r²SCAN+U run on CdCoTc2O6 (R3) finished: energy of formation = -1.6 eV per atom
DFT (r2SCAN) run on K₂PtS (Cmcm) finished: net moment = 0.0 μB per atom
DFT (r2SCAN) run on Li₂LaPd₂As₂ (R-3m) finished: volume = 18 Å³ per atom
DFT (PBE) run on Mg₂MnN₃ (Cmc2₁) finished: energy of formation = -0.5 eV per atom
r²SCAN+rVV10 run on K2Ti6O12S (C2/m) finished: density = 3.10 g/cm³, energy above competing phases = 45 meV/atom, cohesive energy = 6.34 eV/atom
r²SCAN+rVV10 run on ordered Sr₀.₅Ca₀.₅Cu₂S₂ (P-3m1) finished: volume = 18 Å³ per atom
r²SCAN+rVV10 run on AcBr3 (P63/m) finished: density = 5.82 g/cm³, cohesive energy = 4.46 eV/atom [measured: density = 5.85 g/cm³ (printed as specific gravity)]
DFT (r2SCAN) run on K5Nb(CN)8 (P31m) finished: volume = 21 Å³ per atom [measured: K5Nb(CN)8 (I-4): volume = 17.67 Å³/atom (diffraction)]